Task: estimate the LDA result for TiSi2C3 (I-4m2) (+1% biaxial strain in the (001) plane).
Answer: volume 11.1 Å³/atom

Task: estimate the MEAM (force field) result for monoclinic MnFe3 (C2/m, #12).
Answer: volume 11.9 Å³/atom

Task: estimate the PBE result for chalcopyrite silver aluminum ditelluride ((001)-plane biaxial strain: +0.75%).
Answer: volume 31.6 Å³/atom
When unstrained AgAlTe2 (I-42d) is measured, the volume is 29.31 Å³/atom (diffraction).

Q: What does PBE+D3 give for tetragonal ordered Al0.5Ga0.5N (P4/mmm, #123) (+1% strain applied along the [110] axis)?
A: The volume is 9.1 Å³/atom.

Task: estimate the r²SCAN result for MgMnSeTe (Pmm2).
Answer: volume 28.9 Å³/atom

Q: What does rigid-ion Morse (force field) give for MgZnAl4O8 (F-43m) (+1.2% biaxial strain in the (001) plane)?
A: The volume is 9.4 Å³/atom.

Task: estimate the PBEsol result for trigonal Al2NP (P3m1, #156) ((0001)-plane biaxial strain: -1%).
Answer: volume 14.7 Å³/atom

Q: What does PBEsol give for rhombohedral ordered InGa0.5Al0.5O3 (R3, #146) ((11-20)-plane biaxial strain: +0.5%)?
A: The volume is 11.0 Å³/atom.

Task: estimate the MACE-MPA-0 (machine-learned potential) result for tetragonal elemental iron (I4/mmm, #139) ((001)-plane biaxial strain: +2%).
Answer: volume 10.6 Å³/atom
When unstrained Fe (Im-3m) is measured, the volume is 11.78 Å³/atom (298 K, diffraction).

Task: estimate the rSCAN result for tetragonal ordered AlAs0.5Sb0.5 (P-4m2, #115).
Answer: volume 26.0 Å³/atom

Q: What does PBEsol give for hexagonal Al2BN3 (P63mc, #186) (under an applied pressure of 8 GPa)?
A: The volume is 8.7 Å³/atom.

Task: estimate the PET-OMat-S (machine-learned potential) result for Ru2CoNiSi8 (P2/m).
Answer: volume 14.2 Å³/atom